When BaRh6B4 (space group P6/mmm) is calculated with r2SCAN, the D_calc is 8.38 g cm⁻³, the E_hull (compound itself excluded from the hull) is 56 meV per atom, the E_coh is 5.83 eV per atom and the density of states at the Fermi energy is 0.26 per eV per atom.
When a (150) slab of Nd2CuSn6 (space group Cmmm) is calculated with r2SCAN, the vacuum work function is 3.7 eV.
When a (114) slab of trinickel silicide (Ni3Si) (space group I4/mmm) (spin-paired calculation) is calculated with r2SCAN, the vacuum work function is 4.9 eV.
When a (001) slab of ZrTiMo (space group I4mm) (slab: large) is calculated with BEEF-vdW, on RPBE's structures, the energy of adsorption Ead of hydrogen at the BEEF-vdW level is -0.71 eV.
We ran r2SCAN on yttrium nickelate (YNiO3) (space group Pnma) and found that its shear modulus μ is 89 GPa and its tensile modulus is 233 GPa.
We ran r²SCAN+rVV10, against HSE06's band edges on substitutional Mn in rhombohedral C60 polymer (carbon) and found that its donor depth below Ec is 0.48 eV and its deepest defect level measured from the nearest band edge is 0.48 eV.
When an Ir atom occupying a Pt lattice site in PtC4O2N2H10Cl2 (space group P-1) is calculated with the study of a defect (r²SCAN+rVV10, against HSE06's band edges), the dopant defect formation energy with EF at the centre of the gap is 1.19 eV.
When TiV2O5 (space group C2/c) is calculated with r²SCAN+U, the formation enthalpy is -2.8 eV per atom.
We ran r²SCAN+rVV10 on YInTe3 (space group Cmc21) and found that its mean atomic volume is 36 A^3/atom.
When Mg2ZnSe2S (space group Cmc21) is calculated with HSE06+D3, the theoretical energy band gap is 3.7 eV.
We ran the study of doping limits (r²SCAN, against HSE06's band edges) on Ca2Ti3O8 (space group C2/m) and found that its n-type Fermi-level pinning position below the conduction band edge is -0.33 eV and its p-type dopability limit above the valence band edge is 1.75 eV.
When a (123) slab of Cu2HgSnTe4 (space group I-4) is calculated with r²SCAN+rVV10, the surface energy σ is 0.5 J m-2.
When ZnNiO2 (space group R-3m) is calculated with r²SCAN+U, the D_calc is 6.86 g cm⁻³ and the E_hull (compound itself excluded from the hull) is 61 meV per atom.
When a (110) slab of TiTa4Nb4 (space group I4/mmm) is calculated with r2SCAN, the r²SCAN ΔE_ads(H) is -1.041 eV.
We ran r²SCANh on Ca3SnTe4 (space group R-3m) and found that its theoretical smallest direct gap is 2.12 eV, its theoretical SOC-corrected band gap is 1.88 eV, its D_calc is 4.76 g cm⁻³ and its E_hull (compound itself excluded from the hull) is 25 meV per atom.
When 8H-Ba2CrTaO6 is calculated with HSE06, the theoretical energy band gap is 3.8 eV.
We ran r²SCAN+U on a (110) slab of Cu5O2(AsO4)2 (space group P-1) and found that its ionization energy is 6.9 eV.
We ran r2SCAN on Ba4GeO (space group C2/c) and found that its shear modulus μ is 6 GPa and its tensile modulus is 16 GPa.
We ran r2SCAN on Nb3Ir5 (space group Amm2) and found that its formation enthalpy is -0.6 eV per atom.
We ran r²SCAN+U on Sr4Cu2O7 (space group C2/m) and found that its ⟨γ⟩_Wulff is 0.74 J m-2, its dominant facet family's share of the equilibrium crystal shape (ECS) area is 47 %, its flatness of the Wulff construction is 1.148, its elongation ratio of the Wulff shape is 1.06 and its E_form (5 nm NP) is -2.082 eV per atom.
When Sc2Co21B6 (space group Fm-3m) is calculated with r2SCAN, the mean atomic volume is 10 A^3/atom.
When a (012) slab of Ba3BiAs4 (space group Immm) is calculated with r²SCAN+rVV10, the surface energy σ is 0.5 J m-2.
We ran G0W0 from r²SCAN, before the exciton on Sr2RhTaO6 (space group I4/m) and found that its theoretical Eg (G0W0, no excitonic correction) is 3.03 eV.
When Os in dilute solid solution in Ta3W (space group Immm) is calculated with r2SCAN, the solution energy of Os is -1.50 eV, the Os solution enthalpy at saturation is -0.01 eV and the ΔV_rel(Os) is -2.9 Å³.
When NaCu7P16 (space group P1) is calculated with r2SCAN, the mean atomic volume is 17 A^3/atom.
When BaGaAlO4 (space group C2) is calculated with derived from HSE06, and from the study of self-trapping (r²SCAN, with the carrier's self-interaction removed), with any spin-orbit correction, the theoretical Eg (incl. any SOC shift) − STH level depth is 3.07 eV.
We ran PBEsol on Ba3Ir4In4 (space group I-43m) (compare: mixture) and found that its electronic band gap from the PBE functional revised for solids (PBEsol) is 0.00 eV.
When IrCuB (space group Fdd2) is calculated with r2SCAN, the mean atomic volume is 12 A^3/atom. Measurements on IrCuB (Fdd2) find a volume of 11.74 Å³/atom (diffraction).
We ran r2SCAN on Ta3Si2N (space group P4132) and found that its total magnetic moment per atom is 0.0 μB/atom.
We ran TASK on CaBe2N2 (space group P-3m1) and found that its theoretical TASK band gap indirectness (E_dir − Eg) is 1.08 eV.
We ran r2SCAN on HgAl2Te4 (space group I-4) and found that its mean atomic volume is 33 A^3/atom.
We ran r2SCAN on a (11-20) slab of Ti2Cr3Si (space group P63/mmc) (spin-paired calculation) and found that its surface energy σ is 2.7 J m-2.